We ran r2SCAN on Ca<sub>2</sub>Hg<sub>2</sub>ZrTi<sub>3</sub>O<sub>12</sub> (space group P2<sub>1</sub>/c, monoclinic) and found that its formation energy is -2.81 eV per atom.
We ran r2SCAN on Al<sub>3</sub>Ge (space group Cmcm, orthorhombic) and found that its formation energy is 0.04 eV per atom.
We ran HSE06 on layered perovskite BaLa<sub>2</sub>In<sub>2</sub>O<sub>7</sub> and found that its formation energy is -2.61 eV per atom.
We ran r2SCAN on CoPt (space group I4<sub>1</sub>/amd, tetragonal) and found that its formation energy is -0.10 eV per atom. Measurements on CoPt (P4/mmm) find a formation enthalpy of -25 kJ/mol (thermochemical compilation).
We ran HSEsol on BaPbHf<sub>2</sub>S<sub>6</sub> (space group Pmn2<sub>1</sub>, orthorhombic) and found that its formation energy is -1.66 eV per atom.
We ran PBEsol on PaAsSe (space group P4/nmm, tetragonal) and found that its formation energy is -1.16 eV per atom.
When CoAl<sub>3</sub>O<sub>6</sub> (space group R3, rhombohedral) is calculated with r2SCAN+rVV10, the formation energy is -2.85 eV per atom.
We ran r2SCAN on BaSr<sub>2</sub>TiO<sub>5</sub> (space group P4/ncc, tetragonal) and found that its formation energy is -3.22 eV per atom.